First-principles data

- FeAlGe2 in P-3m1: r2SCAN meta-GGA formation energy 0.0 eV/atom
- Zr2Ir3Pt3 in P4mm, (113) surface: r2SCAN meta-GGA surface energy 2.5 J/m2
- manganous sulfite (MnSO$_{3}$) in R$\bar{3}$, no. 148: r²SCAN+U volume 13 Å³/atom; vs experimental value: volume = 12.82 Å³/atom (diffraction)
- K$_{3}$LiGe$_{4}$ in Pnma, no. 62: r2SCAN meta-GGA computed band gap 1.6 eV
- Th$_{2}$N$_{2}$Se in P$\bar{3}$m1, no. 164: r2SCAN meta-GGA bulk modulus 123 GPa
- Ag3As2 in P3: r²SCAN+rVV10 computed band gap 0.0 eV
- CdFe$_{2}$SnO$_{6}$ in Pbcm, no. 57: r²SCAN+U largest atomic moment 3.91 μB, magnetisation 0.00 T, lead of parallel spins over the best other order -193 meV per magnetic atom
- LaNb$_{2}$O$_{6}$ in Pnma, no. 62: r2SCAN meta-GGA density 5.91 g/cm³, energy above competing phases 21 meV/atom, cohesive energy 6.95 eV/atom, states at Fermi level 0.25 per eV per atom
- MnIrO$_{4}$ in Cmmm, no. 65: r²SCAN+U formation energy -1.4 eV/atom
- Sc$_{4}$GaN$_{5}$ in I4/m, no. 87: r2SCAN meta-GGA formation energy -1.7 eV/atom
- AgMg$_{2}$F$_{6}$ in P4$_{2}$/mnm, no. 136: HSE06 hybrid DFT volume 12 Å³/atom
- InCrBr$_{7}$ in P$\bar{1}$, no. 2: r²SCAN+U+rVV10 density 4.17 g/cm³, energy above competing phases 36 meV/atom
- FePd3Si2 in P21/m: r2SCAN meta-GGA (remark: the magnetic order is undecided) net magnetic moment 0.0 μB/atom
- CaNb$_{3}$O$_{8}$ in Cm, no. 8, (40$\bar{1}$) slab: r2SCAN meta-GGA surface energy 0.8 J/m2
- SrCu$_{3}$SbO$_{5}$ in Pmmm, no. 47: r2SCAN meta-GGA density 5.70 g/cm³, energy above competing phases 190 meV/atom, cohesive energy 4.35 eV/atom
- La$_{4}$Cu$_{3}$FeO$_{12}$ in R$\bar{3}$, no. 148: r²SCAN+U volume 12 Å³/atom
- FeReF$_{7}$ in P$\bar{1}$, no. 2: r²SCAN+U+rVV10 volume 13 Å³/atom
- V$_{3}$PdSb$_{3}$ in P2$_{1}$, no. 4: r²SCAN+rVV10 density 7.70 g/cm³, energy above competing phases 58 meV/atom, cohesive energy 4.22 eV/atom, states at Fermi level 0.37 per eV per atom
- ScCr$_{2}$W$_{2}$O$_{3}$F$_{9}$ in R32, no. 155: r²SCAN+U bulk modulus 75 GPa
- NiScRhO$_{5}$ in P2$_{1}$/c, no. 14: HSE06 hybrid DFT computed band gap 1.2 eV
- Cr$_{2}$Mn$_{2}$Al in R$\bar{3}$m, no. 166: r2SCAN meta-GGA largest atomic moment 3.52 μB, magnetisation 0.00 T, size of the spin polarisation at Fermi level 0.00 %, lead of parallel spins over the best other order -275 meV per magnetic atom
- CrTiO$_{4}$ in I4$_{1}$md, no. 109: r2SCAN meta-GGA volume 10 Å³/atom
- Zr(HPO$_{4}$)F$_{2}$ in C2/m, no. 12: r²SCAN+rVV10 density 3.10 g/cm³, energy above competing phases 22 meV/atom, cohesive energy 5.68 eV/atom
- SnP$_{2}$S$_{6}$ in R3, no. 146: evGW0 from r²SCAN least direct gap by evGW0 2.94 eV